Computed values

I6 Ti1 Zr2 (P21/m, monoclinic)
functional: r2SCAN+rVV10
largest atomic moment: 1.16 μB
magnetisation: 0.00 T

Bi1 K6 Te3 V1 (P63mc, hexagonal)
functional: DFT (r2SCAN)
remark: the magnetic order is undecided
largest atomic moment: 2.14 μB
magnetisation: 0.05 T
lead of parallel spins over the best other order: 1 meV per magnetic atom

LuMn5Bi6 (R-3)
functional: DFT (r2SCAN)
largest atomic moment: 4.25 μB
magnetisation: 0.76 T
size of the spin polarisation at Fermi level: 60 %
lead of parallel spins over the best other order: 102.5 meV per magnetic atom

Cs3 Ni1 O6 (C2/c, monoclinic)
functional: r2SCAN+U
largest atomic moment: 0.81 μB
magnetisation: 0.00 T
lead of parallel spins over the best other order: -3 meV per magnetic atom

RbAgFeF6 (Pmmm)
functional: r2SCAN+U
largest atomic moment: 4.02 μB
magnetisation: 0.00 T
size of the spin polarisation at Fermi level: 0.0 %
lead of parallel spins over the best other order: -83 meV per magnetic atom

Ni1 Os1 Sb4 (P2/m, monoclinic)
functional: DFT (r2SCAN)
remark: the magnetic order is undecided
largest atomic moment: 0.38 μB
magnetisation: 0.00 T
size of the spin polarisation at Fermi level: 0.0 %
lead of parallel spins over the best other order: -1 meV per magnetic atom

As2 Co2 Mn1 Ta1 (P-4m2, tetragonal)
functional: DFT (PBE)
largest atomic moment: 3.51 μB
magnetisation: 0.51 T
size of the spin polarisation at Fermi level: 100 %
lead of parallel spins over the best other order: 38 meV per magnetic atom

double perovskite Sr2CuTeO6
functional: r2SCAN+rVV10
largest atomic moment: 0.68 μB
magnetisation: 0.00 T
lead of parallel spins over the best other order: -1 meV per magnetic atom
experiment: ordered moment 0.69 μB (for Cu, at 1.5 K, by neutron diffraction)